Simulation summary

r²SCAN predicts that Ag1 Al6 (space group No. 2) has a mean Bader charge (Ag) of -1.11 e and a mean Bader charge (Al) of 0.18 e.
r2SCAN+U shifted to the HSE06 gap predicts that Ba3ZnU2O9 (space group P-3m1) has a refractive index at long wavelengths of 2.05, an electronic permittivity of 4.18, a refractive index at 589 nm of 2.09, a birefringence at long wavelengths of 0.015, a birefringence at 589 nm of 0.016 and a Abbe number of 33.
r²SCAN predicts that Cu10 S13 Te4 (space group No. 8) has an elastic constant (C11) of 82.6 GPa, an elastic constant (C12) of 37.4 GPa, an elastic constant (C13) of 35.2 GPa, an elastic constant (C22) of 78.1 GPa, an elastic constant (C23) of 17.0 GPa and an elastic constant (C33) of 68.6 GPa.
r²SCAN predicts that SrMg2Ag3 (space group Cmcm) has a width of hyperbolic range of 0.00 eV and a mean interband ε2 from 800 to 2500 nm of 43.
r²SCAN gives Mn1 Ni6 Zn1 (space group No. 123) a log moment slope with log volume of 0.69 and a hydrostatic bulk modulus of 191 GPa.
r²SCAN gives La4Ir (space group I41/amd) a magnetisation of 0.052 T and a spin polarisation at Fermi level of 15 %.
r²SCAN gives V2Ni5Rh2 (space group P-1) a reflectance (450 nm) of 69 %, a reflectance (550 nm) of 69 %, a reflectance (633 nm) of 68 % and a reflectance (650 nm) of 68 %.
r²SCAN gives PtAg2Au9 (space group P4/mmm) a plasma frequency of 6.46 eV, a rms Fermi velocity of 10.7 ×10⁵ m/s, a resistivity times mean free path of 13.4 ×10⁻¹⁶ Ω m², a lowest plasma frequency of 6.39 eV, a highest plasma frequency of 6.49 eV and a resistivity times mean free path along best axis of 13.3 ×10⁻¹⁶ Ω m².
HSE gives C<sub>12</sub>H<sub>22</sub>Br<sub>2</sub>MgN<sub>10</sub>O<sub>6</sub> (space group No. 2) a computed band gap of 3.86 eV.
Experiment gives SnS (Pnma) an electronic permittivity of 19 (single crystal, along b, 300 K, oscillator fit to polarised far-infrared reflectivity). Experiment gives SnS (orthorhombic) a refractive index of 3.6 (single crystal, infrared, extrapolated to zero wavelength, excluding lattice and free-carrier parts, infrared reflection). r2SCAN+rVV10 shifted to the HSE06 gap gives SnS (space group P212121) a refractive index at long wavelengths of 3.29, an electronic permittivity of 10.8, a refractive index at 589 nm of 4.25, a birefringence at long wavelengths of 0.189, a birefringence at 589 nm of 0.606 and an onset of direct absorption at 1 per μm of 1.94 eV.
r²SCAN predicts that 12H-Na<sub>2</sub>Ba<sub>6</sub>Ru<sub>2</sub>V<sub>2</sub>O<sub>17</sub> has an electrons per atom (filled shells, Ba 5p) of 5.9, a band centre from the valence band top (filled shells, Ba 5p) of -11.52 eV, an electrons per atom (filled shells, Ru 4d) of 5.6, a band centre from the valence band top (filled shells, Ru 4d) of -4.11 eV, an electrons per atom (filled shells, V 3d) of 3.0 and a band centre from the valence band top (filled shells, V 3d) of -4.15 eV.
r²SCAN predicts that PaU2O8 (space group Pmma) has a nearest neighbours (U–O) of 2.05 Å and a nearest neighbours (Pa–O) of 2.08 Å.